{"formula": "Cs2W3O9(TeO3)", "sg": "P6_3", "xc": "B3LYP", "bulk modulus [GPa]": 47}
{"formula": "MnB4", "sg": "P21/c", "xc": "rev-vdW-DF2", "bulk modulus [GPa]": 276, "lab value": "bulk modulus 254 GPa (monoclinic, Peierls-distorted, synchrotron powder X-ray diffraction in diamond anvil cell)"}
{"formula": "rock-salt ZrC", "sg": "Fm-3m", "xc": "OFR2", "bulk modulus [GPa]": 231, "lab value": "bulk modulus 206 GPa (298 K)"}
{"formula": "cubic BaTiO3", "sg": "Pm-3m", "xc": "r2SCAN+rVV10", "bulk modulus [GPa]": 186, "lab value": "bulk modulus 200 GPa (cubic perovskite)"}
{"formula": "chalcopyrite zinc germanium phosphide", "xc": "r2SCAN+rVV10", "bulk modulus [GPa]": 87, "lab value": "bulk modulus 79 GPa (energy-dispersive x-ray diffraction in a diamond anvil cell)"}
{"formula": "BaFeSi4O10", "sg": "P4/ncc", "xc": "r2SCAN+D4, Reuss's bound, as under hydrostatic pressure", "bulk modulus [GPa]": 86, "lab value": "bulk modulus 62 GPa (gillespite I (tetragonal), single crystal, isothermal, static compression)"}
{"formula": "rock salt lanthanum monosulfide", "sg": "Fm-3m", "xc": "r²SCAN", "bulk modulus [GPa]": 85, "lab value": "bulk modulus 89 GPa"}
{"formula": "zincochromite (zinc chromite)", "xc": "r²SCAN", "bulk modulus [GPa]": 200, "lab value": "bulk modulus 183.1 GPa (spinel)"}
{"formula": "orthorhombic calcium stannate", "xc": "HSE06+D3", "bulk modulus [GPa]": 177, "lab value": "bulk modulus 163 GPa (GdFeO3-type perovskite, isothermal, from high-pressure compression)"}
{"formula": "titanium(III) oxychloride", "sg": "Pmmn", "xc": "r2SCAN0", "bulk modulus [GPa]": 31, "lab value": "bulk modulus 31 GPa (orthorhombic layered oxyhalide, ambient-pressure phase, 300 K, synchrotron x-ray powder diffraction)"}
{"formula": "yttrium nickel borocarbide", "sg": "I4/mmm", "xc": "optB86b-vdW", "bulk modulus [GPa]": 191, "lab value": "bulk modulus 201.6 GPa (single crystal, 77 K, from ultrasonic single-crystal elastic constants)"}
{"formula": "gold", "xc": "AM05", "bulk modulus [GPa]": 172, "lab value": "bulk modulus 167 GPa"}
{"formula": "scandium aluminate perovskite", "sg": "Pnma", "xc": "r2SCAN, Reuss's bound at 300 K", "bulk modulus [GPa]": 216, "lab value": "bulk modulus 218 GPa (orthorhombic perovskite, 298 K)"}
{"formula": "monoclinic zirconia", "xc": "LDA, Reuss's bound, as under hydrostatic pressure", "bulk modulus [GPa]": 164, "lab value": "bulk modulus 159 GPa (powder, 298 K, synchrotron X-ray diffraction under hydrostatic pressure)"}
{"formula": "kosmochlor (NaCrSi2O6)", "xc": "PET-OMat, Reuss's bound at 300 K, on a structure that the potential relaxed and DFT didn't", "bulk modulus [GPa]": 112, "lab value": "bulk modulus 134 GPa (with a fitted pressure derivative of 2.0, by high-pressure x-ray diffraction, on a single crystal)"}
{"formula": "dimolybdenum nitride", "sg": "I4_1/amd", "case": "at the r2SCAN geometry", "xc": "RPA", "bulk modulus [GPa]": 304, "lab value": "Mo2N (phase not stated): bulk modulus 301 GPa"}